With rev-vdW-DF2, we obtain for NaTaOCl4 (space group C2/m, no. 12) (remark: doubtful) a hole effective mass m_h* harmonically averaged over directions of 2.036 m_e.
Calculations on ringwoodite (Mg2SiO4) with mTASK yield a m_e* of 0.41 m_e.
With DFT-HSE06, we obtain for the neutral Ag self-interstitial in RbAgI2 (space group I-4m2, no. 119) (cell size N_atoms = 36) (remark: doubtful) a net spin magnetisation per cell of 1 μB.
Calculations on the Co3Ge2 (10-11) surface (space group R-3m, no. 166) (12.5 Å thick layer) with DFT-PBEsol yield an avg. NN distance r_NN of 2.369 Å, a geometric slab thickness excluding atomic radii of 11.43 Å and a shortest interatomic distance of 2.341 Å.
With DFT-r2SCAN, we obtain for the In3AlAs4 (11-20) surface (space group P3m1, no. 156) (4.2 Å thick layer) an ionization potential of 5.68 eV.
With DFT-HSE06, we obtain for TiIrRh (space group P2/c) (remark: doubtful: it includes the strain energy of another functional's geometry) a ΔH_f of -0.87 eV per atom.
When Y2O3 (Ia-3) is measured, the volume is 14.91 Å³/atom (diffraction). Calculations on hexagonal Y2O3 (space group P-3m1, no. 164) with DFT-r2SCAN yield a V/N of 13.5 Å^3/atom.
With DFT-r2SCAN, we obtain for a W-for-In substitution in PtIn2 (space group Fm-3m, no. 225) (site fraction 1/16) a mean density of states in a window of roughly ±0.4 eV centred on E_F of 0.465 states/eV per atom.
Calculations on the (0001) surface of Fr2ThI6 (space group P-3m1) (13.7 Å film) with GAM yield an electron affinity χ of 3.29 eV.
Calculations on a neutral Pt vacancy in Pt2CuAl (space group I4/mmm) (32-atom cell) with M06-SX yield a mean density of states in a window of roughly ±0.4 eV centred on E_F of 0.163 states/eV per atom.
Calculations on a neutral N vacancy in RbC2N2I3 (space group Pmmn) (32-atom cell) with PBEsol+SOC yield a net spin magnetisation per cell of 0.958 μB and a magnitude of the largest atomic orbital magnetic moment of 0.029 μB.
Experimentally, undoped AgAlTe2 (chalcopyrite, I-42d) has a band gap of 2.2 eV. With DFT-HSE06, we obtain for a Ge-for-Te substitution in chalcopyrite AgAlTe2 (site fraction 1/16) a theoretical widest band gap in the vicinity of the Fermi level of 1.098 eV and a theoretical E_LUMO − E_HOMO of 0.949 eV.
With DFT-HSE06, we obtain for an Al-for-Zn substitution in Ca2Cu4ZnGe3 (space group P-4m2, no. 115) (site fraction 1/4) a substitution energy E_sub of -0.28 eV.
Experiment gives KMnF3 (Pnma) an ordered moment of 4.8 μB (for Mn, 10 K, neutron powder diffraction). Calculations on orthorhombic KMnF3 (space group Pnma, no. 62) with LC-ωPBE (remark: not the ground state) yield a theoretical widest band gap in the vicinity of the Fermi level of 9.415 eV, a theoretical E_LUMO − E_HOMO of 9.415 eV and a largest local spin magnetic moment μ_spin of 4.462 μB.
Calculations on a Re-for-Mn substitution in Mn3Co8Si5 (space group Pm-3m, no. 221) (site fraction 1/6) with DFT-r2SCAN yield a substitution energy E_sub of 1.82 eV.
Calculations on a Se-for-O substitution in Ag2AsOF5 (space group Imm2, no. 44) (site fraction 1/4) with r2SCAN+D3(BJ)-ATM yield a theoretical widest band gap in the vicinity of the Fermi level of 1.471 eV and a theoretical E_LUMO − E_HOMO of 1.471 eV.